Simulation summary

| Crystal | Symmetry | System | Theory | Result | experimental value |
|---|---|---|---|---|---|
| CaZnNI | Cmcm | - | r²SCAN | volume 24 Å³ per atom | - |
| ScOBr | Pmmn | - | r2SCAN+D4 | net magnetic moment μ 0.0 μB/atom | - |
| HoOI | P4/nmm | - | r2SCAN+D4 | formation enthalpy -3.1 eV atom⁻¹ | - |
| SrPbO2 | P21/m | - | rev-vdW-DF2 | D_calc 6.92 g/cm³; formation energy with respect to competing phases 24 meV per atom | - |
| TlH3S2 | Pmma | - | r2SCAN+rVV10 | formation enthalpy -0.2 eV atom⁻¹ | - |
| Ti2CN | Pmmn | - | r²SCAN | formation enthalpy -1.5 eV atom⁻¹ | - |
| shandite-type Co3InSnS2 | - | - | derived from perturbation theory for the dielectric response (r2SCAN) | maximum refractive index n over all polarization directions 6.04; average In BEC 3.29 e | - |
| PbHfO3 | R3m | - | r²SCAN | net magnetic moment μ 0.0 μB/atom | - |
| LaNi5Sb3 | P4/mmm | - | r²SCAN | frequency of the highest optical mode at q = 0 neglecting LO–TO splitting 247 1/cm; frequency of the lowest-lying optical mode -60 1/cm | - |
| BiSbCl4 | P21 | - | r2SCAN+rVV10 | volume 29 Å³ per atom | - |
| AgMoO2(AsO4) | Pnma | - | r²SCAN | net magnetic moment μ 0.0 μB/atom | - |
| NaTbTl4Pb2 | I4/mmm | - | GGA-PBEsol | mean linear thermal expansion coefficient at 300 K (full QHA, PBEsol) 29.9 ppm/°C; degree of compensation of positive thermal expansion by NTE modes at T = 300 K, calculated with PBEsol 0.0 % | - |
| La2Cu | Pnma | - | r²SCAN | volume 28 Å³ per atom | - |
| YBi2O4I | P4/mmm | - | r2SCAN+D4 | volume 18 Å³ per atom | volume = 18.14 Å³/atom (diffraction) |
| KHoS2 | R-3m | temperature: 300, carriers: holes, doping: 19 | AMSET in r2SCAN with spin-orbit coupling | AMSET hole drift mobility at T = 300 K 16 cm²/(V s); thermoelectric power from AMSET for 10¹⁹ holes/cm³ at 300 K 273 μV K⁻¹ | - |
| KInBr2 | R-3m | - | an independent-particle absorption spectrum (r2SCAN+rVV10, shifted to HSE06's gap) | birefringence at a wavelength of 589 nm 0.016; index of refraction at 589 nm 2.03; calculated absorption onset offset E_onset − E_g 0.08 eV | - |
| PbBr3 | R-3 | - | r²SCAN | net magnetic moment μ 0.0 μB/atom | - |
| YTiO3Br | C2/m | - | r²SCAN | frequency of the highest optical mode at q = 0 neglecting LO–TO splitting 754 1/cm; frequency of the most intense Raman mode in the 120–400 cm⁻¹ range 311 1/cm; Raman scattering efficiency of the strongest peak in the 120–400 cm⁻¹ range 140.2 10⁻⁹ per cm and steradian; total Raman scattering efficiency in the 120–400 cm⁻¹ range (excluding LO modes) 659.1 10⁻⁹ per cm and steradian; peak area of the strongest Raman mode in the 120–400 cm⁻¹ region normalized to the area of the entire spectrum 4 % | - |
| Hg3Se2Cl2 | I213 | - | HSE | calculated smallest direct gap 2.94 eV | band gap = 3.2 eV (diffuse reflectance) |
| NaGaBr3 | R-3 | - | r²SCAN | calculated energy band gap 3.4 eV | - |
| Na2LiNbO4 | P2/c | - | r²SCAN | D_calc 3.96 g/cm³; formation energy with respect to competing phases 8 meV per atom; atomization energy per atom 5.18 eV atom⁻¹ | - |
| La3BN | P3m1 | - | r2SCAN+rVV10 | calculated energy band gap 0.0 eV | - |
| Li2SrHfF8 | I-4 | - | r²SCAN | net magnetic moment μ 0.0 μB/atom | - |
| NH3F8 | R3m | - | optB86b-vdW | net magnetic moment μ 0.0 μB/atom | - |